Simulation summary

When ScRhAu4 [C2/m] is calculated with DFT (LDA), the atomic volume is 16.2 Å3/atom.

We ran PET-OMAD-S (machine-learned potential) on AgAlSeTe [Cc, No. 9] and found that its atomic volume is 26.9 Å3/atom.

We ran r²SCAN+D3(BJ) on ordered SrCaMgSb1.5As0.5 [Cm, No. 8] and found that its atomic volume is 30.0 Å3/atom.

When PtCo3Ge2 [P4mm] is calculated with MACE-MPA-0 (machine-learned potential), the atomic volume is 13.2 Å3/atom.

When GaAl2P2As [P3m1, No. 156] ((0001) in-plane biaxial strain of +1.5%) is calculated with CHGNet 0.3.0 (machine-learned potential), the atomic volume is 21.9 Å3/atom.

We ran r²SCAN+rVV10 on LuScGe2O7 [C2, No. 5] and found that its atomic volume is 12.8 Å3/atom.

We ran DFT-HSE06 on Ba2Sn [I4/mmm, No. 139] (remark: doubtful: it relaxed to a cell whose proportions differ from the given one's by over 8%) and found that its atomic volume is 48.6 Å3/atom.

When CsNdS2 [P6_3/mmc, No. 194] is calculated with DFT-PBEsol, the atomic volume is 29.6 Å3/atom.

We ran r²SCAN+SOC on CdZnSSe [R3m] and found that its atomic volume is 24.0 Å3/atom.

We ran SCAN+rVV10 on ordered Ba0.5Ca0.5O [P4/mmm, No. 123] and found that its atomic volume is 17.8 Å3/atom.

We ran DFT-HSE06 on Cs2LiAlCl6 [Fm-3m, No. 225] ((111) in-plane biaxial strain of +1.5%) and found that its atomic volume is 26.8 Å3/atom.

We ran r²SCAN+D4 on Ag3Cu [Pmm2, No. 25] and found that its atomic volume is 15.7 Å3/atom.

We ran DFT-r2SCAN on InAl4P3As2 [R3m] (at 3 GPa) and found that its atomic volume is 21.7 Å3/atom.

We ran DFT-PBEsol on YCu4Al2 [I4/mmm, No. 139] and found that its atomic volume is 14.5 Å3/atom.

We ran DFT-PBEsol on Ti3Mo2Co [P4/mmm] and found that its atomic volume is 14.4 Å3/atom.

When 15R-SiC [R3m] is calculated with DFT-PBEsol, the atomic volume is 10.3 Å3/atom. Experimentally, SiC (P3m1) has a volume of 10.34 Å³/atom (diffraction).

When alpha-O [C2/m] (at 3 GPa) is calculated with sX-LDA, the atomic volume is 12.0 Å3/atom.

We ran r²SCAN+SOC on ZrRuAu2 [P4/mmm, No. 123] and found that its atomic volume is 16.8 Å3/atom.

We ran PET-OMat-S (machine-learned potential) on ordered MgS0.5Te0.5 [P3m1, No. 156] ([0001] axis strained uniaxially by -3%) and found that its atomic volume is 28.1 Å3/atom.

We ran DFT (LDA) on SnSi11 [Pmm2, No. 25] and found that its atomic volume is 20.7 Å3/atom.

When TiTaAuC [R3m, No. 160] is calculated with r²SCAN+rVV10, the atomic volume is 14.2 Å3/atom.

When ordered MgBiS2I0.5Br0.5 [Cm, No. 8] is calculated with vdW-DF-cx, the atomic volume is 24.2 Å3/atom.

We ran PET-MAD-S 1.6 (machine-learned potential) on AgRhCuSi [F-43m] and found that its atomic volume is 13.5 Å3/atom.

We ran DFT-PBEsol on ordered CdSe0.5S0.5 [P3m1, No. 156] and found that its atomic volume is 26.4 Å3/atom.